{"compound": "GeSi9", "space_group": "Imm2", "method": "DFT-PBEsol", "theoretical density [g/cm³]": 2.662, "mean nearest-neighbour (NN) spacing [Å]": 2.356, "lattice parameter along the a axis [Å]": 3.859, "unit-cell edge length b [Å]": 19.29, "cell parameter along the c axis [Å]": 5.455, "average nearest-neighbor distance at the 4-coordinate Ge site [Å]": 2.392}
{"compound": "α-SnS", "system": "ε_biax = +2% in the (100) plane", "lab value": "unstrained SnS (Pnma): volume 24.54 Å³/atom (diffraction)", "method": "DFT-r2SCAN", "volume per atom [Å3/atom]": 26}
{"compound": "LiSrSb", "space_group": "P-6m2", "method": "TASK", "hole eff. mass (directional harmonic avg.) [mₑ]": 0.455}
{"compound": "SiC", "space_group": "Imm2", "system": "at 10 GPa", "method": "MEAM (force field)", "lowest zone-centre optic mode frequency (negative when imaginary) [cm-1]": 145.2}